DFT results

When SrS4O13 (space group C2/c) is calculated with r2SCAN + spin-orbit coupling, the hole-band spin splitting is 0.00 meV, the valence-band spin-splitting constant is 0.00 eV Å, the spin-splitting energy ΔE (CB) is 0.00 meV and the k-linear conduction-band spin-splitting coefficient is 0.00 eV Å. We ran r2SCAN+U on perovskite KVF3 (space group Pm-3m) and found that its average volume per atom is 14.2 Å³ per atom. Experimentally, it has a volume of 14.10 Å³/atom (diffraction). We ran r2SCAN on Y2Sc3 (space group I4/mmm) (remark: metallic, and in good metals electrons carry most of the heat) and found that its B/G is 1.62, its longitudinal wave velocity is 4.83 km s⁻¹, its transverse speed of sound is 2.81 km s⁻¹, its mean sound velocity v_m is 3.12 km s⁻¹, its Debye temperature θ_D is 303 K and its lower limit of lattice thermal conductivity is 0.62 W m-1 K-1. We ran r2SCAN+rVV10 shifted to the HSE06 gap on t-Te and found that its calculated excess of the optical onset over the energy gap is 0.08 eV, its E_onset (direct absorption, α = 10/μm) is 1.17 eV, its α_dir(589 nm) is 96 per μm and its ideal solar cell efficiency for a 0.5 μm thick absorber with direct absorption only is 18.2 %. When Sc4Ag (space group #139) is calculated with r2SCAN, the average Bader charge of Ag is -1.74 e. We ran r2SCAN on Y3MgRh2 (space group P4/mmm) and found that its CIELAB lightness L* is 71, its a* value is 2, its CIE 1976 b* coordinate is 2 and its chroma (C*_ab) is 2. We ran HSE06 on RbAgZnCl4 (space group #11) and found that its calculated lowest direct bandgap is 4.59 eV and its calculated band gap with SOC is 4.53 eV. We ran r2SCAN on MgGaCrS4 (space group #74) and found that its C44 is 51.4 GPa, its C55 is 53.3 GPa and its C66 is 19.0 GPa. When crawfordite (Na3Sr(CO3)(PO4)) is calculated with r2SCAN shifted to the HSE06 gap, the long-wavelength refractive index is 1.56, the electronic contribution to the dielectric constant is 2.45, the refractive index at 589 nm is 1.58, the long-wavelength refractive-index anisotropy is 0.051, the optical anisotropy Δn (589 nm) is 0.054 and the Abbe number is 69. Experimentally, it has a refractive index of 1.52 (crawfordite, at 589 nm, least principal value, natural sample, about 0.81 Sr per formula). When Ti4Cr2Si5 (space group Ibam) is calculated with r2SCAN, the chromium electric field gradient (V_zz) is 3.49 ×10²¹ V/m², the asymmetry parameter of the electric field gradient at Cr is 0.60, the magnitude of C_Q(Cr) is 12.7 MHz and the Cr NQR frequency ν_NQR (highest line) is 6.70 MHz. When Ba2ZnGa5 (space group #63) is calculated with r2SCAN, the R(450 nm) is 53 %, the R(550 nm) is 53 %, the R(633 nm) is 52 % and the R(650 nm) is 52 %. We ran r2SCAN+rVV10 on Tl4Ru2OCl10 (space group #139) and found that its hole effective mass in the ab plane is 1.4 m0 and its m_h* along c is 0.59 m0.